DFT results

Calculations on vesignieite (BaH2Cu3V2O10) (C2/m) (+1% (010) biaxial strain) with DFT (PBE) yield a cell volume per atom of 12.1 A^3/atom. When unstrained BaH2Cu3V2O10 (C2/m) is measured, the volume is 11.64 Å³/atom (diffraction).
Calculations on Ru8Fe4B (Fd-3m) with DFT (PBE) yield a net magnetization of 0.03 μB per atom.